First-principles data

When VAu (P4/mmm) is calculated with optPBE-vdW (remark: not the ground state; doubtful), the density of states within about 0.2 eV of the Fermi energy is 1.389 states/eV per atom, the average v_F is 3.273 10⁵ m/s, the Hill shear modulus is 54.30 GPa, the Young's modulus (Voigt–Reuss–Hill average) is 147.3 GPa, the elastic stiffness constant C11 is 224.1 GPa and the elastic stiffness constant C12 is 121.0 GPa.

We ran BLYP+D3 on SrBi2O4 (C2/m) (-1% equibiaxial strain in (100)) and found that its effective mass of electrons is 1.44 m_0.

We ran TPSS on Al3B5Sb5As3 (P3m1) (remark: doubtful: it includes the strain energy of another functional's geometry) and found that its E_form is 0.29 eV/atom.

We ran PBEsol on MoAu2 (Cmcm) and found that its density of states within about 0.2 eV of the Fermi energy is 0.858 states/eV per atom.

When hexagonal GaTe (P63/mmc) (at 4 GPa) is calculated with LDA, the cell volume per atom is 26.6 Å^3/atom. In the lab, GaTe (C2/m) at ambient pressure shows a volume of 29.94 Å³/atom (diffraction).

We ran r2SCAN+D3(BJ) on GePBr (P63mc) (at 2 GPa) and found that its cell parameter a is 3.584 Å, its unit-cell edge length c is 11.83 Å, its mass density is 4.633 g/cm³, its mean nearest-neighbor separation is 2.499 Å, its shortest P–X distance (X in the first shell) is 2.327 Å and its d_max from P to its first coordination shell is 2.327 Å.

When ordered Zr0.75Ti0.25Sb (P-3m1) is calculated with MACE-MPA-0 (machine-learned potential), the cell volume per atom is 23.9 Å^3/atom.

When ordered Ti0.5Zr0.5WC2 (P2/m) is calculated with r2SCAN+SOC, the E_form is -0.51 eV/atom.

We ran PBEsol on RbCaF3 (Pm-3m) and found that its theoretical E_g is 6.48 eV. Measurements on it find a band gap of 10.9 eV.

When LaAuSbBi (Pmm2) (under uniaxial strain of -3% in the [001] direction) is calculated with vdW-DF-C09, the density of states within about 0.2 eV of the Fermi energy is 0.374 states/eV per atom.

We ran PBEsol on MgTaCu4 (F-43m) and found that its cell volume per atom is 13.5 Å^3/atom.

We ran HSE06 on Cu2ZnGeS3Te (P1) (at 4 GPa) and found that its theoretical E_g (direct) is 1.154 eV.

We ran SevenNet-0 (machine-learned potential) on Ag4Y3SbO4S4 (I4mm) and found that its E_form is -1.60 eV/atom.

When Pt3Cu5 (P4mm) is calculated with SevenNet-l3i5 (machine-learned potential), the Hill shear modulus is 57.87 GPa, the Young's modulus (Voigt–Reuss–Hill average) is 157.6 GPa, the elastic stiffness constant C11 is 253.4 GPa, the elastic stiffness constant C12 is 155.9 GPa, the elastic stiffness constant C13 is 173.3 GPa and the elastic stiffness constant C33 is 204.7 GPa.

We ran LAK on L21 Ni2CuSn and found that its density of states within about 0.2 eV of the Fermi energy is 0.557 states/eV per atom and its average v_F is 6.125 10⁵ m/s.

We ran HSE12 on MgGeP2 (I-42d) (+3% biaxial strain in the (001) plane) and found that its theoretical E_g is 2.06 eV. As measured, unstrained MgGeP2 (sphalerite, F-43m) has a band gap of 2.0 eV.